Simulation summary

We ran DFT-PBEsol on LiAsSe2 [Cm] and found that its theoretical min. direct gap is 0.47 eV. Experimentally, LiAsSe2 (Cc) has a band gap of 1.11 eV (powder).
We ran DFT-r2SCAN on KAgTa2O6 [Fm-3m] and found that its calculated density is 8.00 g/cc and its E$_{coh}$ is 6.24 eV atom⁻¹.
We ran DFT-r2SCAN on Rh12Fe3Ce [I4/mmm, no. 139] and found that its ΔE$_f$ is -0.20 eV atom⁻¹.
We ran DFT-r2SCAN on CdMnCr$_4$S$_8$ [F$\bar{4}$3m] and found that its calculated density is 3.97 g/cc, its energy relative to competing phases is 1 meV atom⁻¹ and its E$_{coh}$ is 4.05 eV atom⁻¹.
We ran DFT-PBE on LiSrP [P6$_3$/mmc] and found that its energy relative to competing phases is -60 meV atom⁻¹.
We ran PBEsol+DMFT at 600 K on Li$_4$Mn$_3$CrO$_8$ [C2/m] and found that its magnetic-ion share of the DMFT DOS at the gap edge where that share is smaller (0 if gapless or if a wide band sets the gap) is 52 % and its average long-lived magnetic moment of the Mn atoms from DMFT is 3.9 μB.
When CaMgCu [Pnma] is calculated with DFT-r2SCAN, the Cu d bandwidth W$_d$ (middle 80% of filled states) is 0.42 eV.
When Na$_3$AlCr$_2$O$_6$ [C2/m] is calculated with r2SCAN+U, the volume per atom is 9.9 Å3/atom.
We ran PBEsol+DMFT at 600 K on Li4MnGaAs3 [Pmmn] (double counting: following, kelvin: 600) and found that its magnetic-ion share of the DMFT DOS at the gap edge where that share is smaller (0 if gapless or if a wide band sets the gap) is 0.0 %.
We ran r2SCAN+rVV10 on KInTe$_2$ [I$\bar{4}$2d] and found that its calculated density is 4.36 g/cc, its energy relative to competing phases is 76 meV atom⁻¹ and its E$_{coh}$ is 2.95 eV atom⁻¹.
We ran DFT-r2SCAN on Ni$_7$Rh$_8$Al [P$\bar{4}$2m] and found that its ΔE$_f$ is -0.10 eV atom⁻¹.
We ran an optimally tuned hybrid on Al(CO$_3$)F [P$\bar{6}$2c] and found that its theoretical bandgap is 11.05 eV.
We ran r2SCANh on Sr2PdH4 [Pnma] and found that its theoretical bandgap is 2.63 eV.
When KNaCaBr$_4$ [Imma] is calculated with r2SCAN+rVV10, the ΔE$_f$ is -2.02 eV atom⁻¹.
We ran DFT-r2SCAN on SmN [Fm$\bar{3}$m] and found that its calculated density is 8.42 g/cc and its energy relative to competing phases is -1724 meV atom⁻¹. Experiment gives it a density of 8.5 g/cm³ (cubic, theoretical (fully dense) density).
We ran DFT-HSE06 on TlCuSe [P4/nmm] and found that its theoretical bandgap is 0.39 eV. In experiments on TlCuSe (P4/nmm), the band gap is 0.56 eV (polycrystal, doped, Arrhenius fit of Hall carrier density).
We ran DFT-HSE06 on Ba$_2$MnIF$_5$ [Immm] and found that its magnetic moment per atom is 0.00 μB per atom.
We ran DFT-r2SCAN on LiCrTi$_2$O$_6$ [R3] and found that its ΔE$_f$ is -2.96 eV atom⁻¹.
When GdB$_9$ [P4/mmm] is calculated with DFT-r2SCAN, the volume per atom is 10.5 Å3/atom.
We ran DFT-r2SCAN on Ba$_5$Ta$_2$O$_9$Cl$_2$ [P6$_3$/mmc] and found that its volume per atom is 21.4 Å3/atom. In the lab, Ba5Ta2O9Cl2 (P63/mmc) shows a volume of 21.32 Å³/atom (150 K, diffraction).
We ran DFT-r2SCAN on K$_2$PdTe$_2$ [Cmc2$_1$] and found that its magnetic moment per atom is 0.00 μB per atom.
When Ba$_4$MgO$_5$ [P4/nmm] is calculated with DFT-r2SCAN, the volume per atom is 18.8 Å3/atom.
We ran r2SCAN+U on BaFe$_2$O$_4$ [C2] and found that its ΔE$_f$ is -2.15 eV atom⁻¹.
When YAlH$_6$ [R$\bar{3}$m] is calculated with r2SCAN+rVV10, the ΔE$_f$ is -0.38 eV atom⁻¹.
When PdReCl$_6$ [R$\bar{3}$] is calculated with r2SCAN+rVV10, the ΔE$_f$ is -0.73 eV atom⁻¹.
When SrIr$_2$Sn$_2$ [P4/nmm] is calculated with DFT-r2SCAN, the calculated density is 10.61 g/cc, the E$_{coh}$ is 5.04 eV atom⁻¹ and the density of states at the Fermi level is 0.462 per eV per atom.
We ran DFT-r2SCAN on TbAuO$_2$ [R$\bar{3}$m] and found that its ΔE$_f$ is -2.44 eV atom⁻¹.
We ran DFT-r2SCAN on beta-B$_2$O$_3$ and found that its r2SCAN-calculated ε$_{inf}$ is 2.89.
We ran r2SCAN+rVV10 on Cd$_{13}$Sb$_{10}$ [P$\bar{1}$] and found that its ΔE$_f$ is -0.06 eV atom⁻¹.
We ran DFT-r2SCAN on TiMnSb$_2$ [P$\bar{3}$m1] and found that its max. atomic moment is 3.93 μB, its J$_s$ is 0.60 T, its magnitude of the spin polarization at the Fermi level is 4 % and its E(lowest non-FM order) − E(FM) is 30 meV per magnetic atom.
We ran r2SCAN+U+rVV10 on beta-NaFeO$_2$ and found that its calculated density is 3.43 g/cc and its energy relative to competing phases is 26 meV atom⁻¹. In experiments on it, the density is 3.36 g/cm³ (β, orthorhombic, calculated from X-ray cell).
We ran r2SCAN+U on BaCo$_2$(PO$_4$)$_2$ [R$\bar{3}$] (remark: the magnetic order is undecided) and found that its magnetic moment per atom is 0.46 μB per atom.